Simulation summary

[rVV10] NiIn2O4 [Fd-3m]: volume = 13 Å³/atom
[SevenNet-l3i5 (machine-learned potential)] Mn3FeP4 [Pm]: volume = 12 Å³/atom
[PET-MAD-S 1.6 (machine-learned potential)] tantalum monocarbide (TaC) [P3m1, trigonal], at 4.5 GPa: volume = 14 Å³/atom; vs measured: TaC (Fm-3m) at ambient pressure: volume = 11.04 Å³/atom (diffraction)
[GFN1-xTB (tight binding)] ordered Sn0.125Ge0.125Si0.75 [P-42m, tetragonal], at 2 GPa: volume = 23 Å³/atom
[PBEsol] Chevrel-phase Mo6PbS8, -3% biaxial strain in the (0001) plane: volume = 17 Å³/atom; vs measured: unstrained Mo6PbS8 (R-3): volume = 18.63 Å³/atom (diffraction)
[PET-MAD-S 1.6 (machine-learned potential)] Zr5SiN8 [I-4, tetragonal]: volume = 13 Å³/atom
[r²SCAN] Zr2Nb3C2N3 [R3m, rhombohedral], -2% biaxial strain in the (11-20) plane: volume = 11 Å³/atom
[PET-OMat-S (machine-learned potential)] zinc-blende beryllium sulphide [F-43m, cubic]: volume = 15 Å³/atom
[PBEsol+U] ZnInAlO4 [R3m, rhombohedral]: volume = 11 Å³/atom
[PBE] YTaO4 [P-4m2], at 4 GPa: volume = 11 Å³/atom; vs measured: YTaO4 (P2/c) at ambient pressure: volume = 12.22 Å³/atom (diffraction)
[r²SCAN] NiRu2 [P-3m1, trigonal]: volume = 13 Å³/atom
[CHGNet 0.3.0 (machine-learned potential)] Mg3SSeTe [P3m1], +0.5% uniaxial strain along [11-20]: volume = 28 Å³/atom
[PBEsol] HfSi5C6 [P3m1, trigonal]: volume = 11 Å³/atom
[r²SCAN+D3(BJ)-ATM] KBa4Bi3O [I4/mcm, tetragonal]: volume = 38 Å³/atom; vs measured: volume = 37.22 Å³/atom (293 K, diffraction)
[PBEsol] PdNiSi2 [Pmc2_1, orthorhombic]: volume = 13 Å³/atom
[r²SCAN] sodium zinc antimonide (NaZnSb) [P4/nmm, tetragonal]: volume = 24 Å³/atom; vs measured: volume = 24.61 Å³/atom (diffraction)
[PBEsol] Mg2HfZrSi2 [P-3m1, trigonal]: volume = 18 Å³/atom
[PBE] RuAl2 [I4/mmm, tetragonal]: volume = 14 Å³/atom
[PBE] Li2SbOF5 [P3_1, trigonal], -0.8% biaxial strain in the (0001) plane: volume = 11 Å³/atom
[PET-OMat-S (machine-learned potential)] elemental silver (Ag) [Im-3m, cubic]: volume = 18 Å³/atom; vs measured: Ag (Fm-3m): volume = 16.87 Å³/atom (diffraction)
[PBE+U] MnFCl [F-43m, cubic] (remark: not the ground state): volume = 17 Å³/atom
[LDA] In2Ga2P3As [R3m, rhombohedral], +1% uniaxial strain along [0001]: volume = 23 Å³/atom
[LDA] SbAlSeTe2 [R3m, rhombohedral]: volume = 27 Å³/atom
[r²SCAN+D4] ordered Cd0.5Hg0.5S [R3m, rhombohedral], +1% uniaxial strain along [11-20]: volume = 25 Å³/atom
[MACE-MPA-0 (machine-learned potential)] Mn2Ni4MgGa [R-3m, rhombohedral]: volume = 13 Å³/atom
[r²SCAN] GaAl5P6 [P3m1]: volume = 20 Å³/atom
[PBEsol] Ta2Se5 [Pbam, orthorhombic]: volume = 28 Å³/atom
[PET-MAD-S 1.6 (machine-learned potential)] ordered VSe0.5S0.5 [C2/m, monoclinic], -0.75% uniaxial strain along [010]: volume = 14 Å³/atom
[PBEsol] NbMoRuCo [Pmmm, orthorhombic]: volume = 14 Å³/atom
[SevenNet-0 (machine-learned potential)] LaFe2P2 [I4/mmm, tetragonal]: volume = 16 Å³/atom
[MACE-MPA-0 (machine-learned potential)] Hf2NbTiO8 [P-42m, tetragonal], -0.8% uniaxial strain along [001]: volume = 11 Å³/atom
[r²SCAN] germanium carbide (GeC) [Cm, monoclinic]: volume = 12 Å³/atom